Simulation summary

r²SCAN+rVV10 predicts that K2HgSnSe4 [I-42m] has a cell volume per atom of 28.1 Å3/atom. Experiment gives it a volume of 28.27 Å³/atom (diffraction).
HSE06 predicts that Na2ZrGeO5 [P21/c] has a calculated E_g of 5.22 eV.
r²SCAN, without spin-orbit coupling, over all directions gives Ca12Bi7Ge12SbO48 [R-3] an average electron effective mass of 1.29 m0.
HSE06 predicts that Ca4As2S [I-42d] has a calculated E_g of 2.39 eV.
HSEsol gives KCu2S3 [Cmcm] a cell volume per atom of 20.4 Å3/atom.
HSE06 predicts that tristrontium magnesium disilicate (Sr3MgSi2O8) [C2/c] has a calculated smallest direct gap of 6.58 eV. As measured, Sr3MgSi2O8 (monoclinic P21/a, P21/c) has a band gap of 5.96 eV (powder, diffuse reflectance spectroscopy).
r²SCAN gives the (1-20) surface plane of Ba7PdW8O32 [P1] an E_surf of 0.50 J m⁻².
r²SCAN predicts that NaCo2Al9 [P6/mmm] has a mean formation energy of a set of vacancies of 1.95 eV.
HSE06 gives TlIn2I3 [P21/m] a calculated E_g of 2.03 eV.
the study of doping limits (r²SCAN+rVV10, against HSE06's band edges) gives Pr3Si2S8Cl [C2/c] an n-type doping limit below the conduction band minimum of 0.80 eV and a p-type doping limit relative to the valence band maximum of 0.80 eV.
r²SCAN+rVV10 predicts that La2FeC [Immm] has a calculated E_g of 0.00 eV.
HSE06 predicts that Cd3Zn2TeSe4 [Imm2] has a calculated smallest direct gap of 1.28 eV.